{"compound": "Be3BrF5", "space_group": "P1", "method": "r2SCAN", "theoretical electronic band gap [eV]": 6.3}
{"compound": "LiCaGaF6", "space_group": "P-31c", "method": "PBE", "theoretical electronic band gap [eV]": 6.4}
{"compound": "Tl2TeBr6", "space_group": "Fm-3m", "method": "HSE06", "theoretical electronic band gap [eV]": 2.4, "experimental value": "Tl2TeBr6 (P4/mnc): optical gap = 2.06 eV (optical)"}
{"compound": "RbKBr2", "space_group": "Fm-3m", "method": "an optimally tuned hybrid with spin-orbit coupling", "theoretical electronic band gap [eV]": 7.2}